Formula	Symmetry	Method	Formation energy from the elements [eV atom⁻¹]	measured
P3O2F11	P1	r²SCAN+D4	-2.7	-
SnPS3	Pc	DFT (PBE)	-0.4	-
Cs2SeBr6	P-3m1	r²SCAN+rVV10	-1.1	-
inverse spinel SnCd2O4	Imma	DFT (r2SCAN)	-1.5	-
Mg5Ni3Sb	C2	DFT (r2SCAN)	-0.2	-
Ti2TaWC4	P63/mmc	DFT (r2SCAN)	-0.7	-
NaBa4CuO10C2	I-42m	hybrid DFT (HSE06)	-2.1	-
MgCs2F4	I4/mmm	r²SCAN0	-3.4	-
InLiI4	C2	DFT (PBE)	-0.8	-
CoV3O6	R3	r²SCAN+rVV10	-2.4	-
TlNaS2	P6_3/mmc	DFT (r2SCAN)	-0.6	-
BaPa2O6	P63/mmc	DFT (r2SCAN)	-3.8	-
WI3	P6_3/mcm	r²SCAN+U	-0.2	-
MoSiN2	I-42d	r²SCANh	-0.5	-
Sc3Nb2Ni15	R-3m	DFT (PBE)	-0.4	-
MnAs	Fm-3m	hybrid DFT (HSE06)	-0.4	MnAs (P63/mmc): formation enthalpy -56.91 kJ/mol (powder)
W2TaGeC	Cmcm	DFT (r2SCAN)	0.0	-
Cr2Cu2Sr3O5S2	I4/mmm	DFT (r2SCAN)	-2.2	-
Ga2Co2Se2S3	C2	DFT (r2SCAN)	-0.6	-
SbSeI	Pnma	r²SCAN+D4	-0.4	formation enthalpy -77.31 kJ/mol (powder, 298 K, electromotive force)
orthorhombic SiSe2	-	r²SCAN+rVV10	-0.5	formation enthalpy -180 kJ/mol (298 K, thermochemical tables)
Zn8(ClO4)(NO3)15	R3	r²SCAN+rVV10	-0.6	-
InPtLa	P-62m	r²SCAN+rVV10	-1.1	-
ZnCo3	P6_3/mmc	DFT (r2SCAN)	0.1	-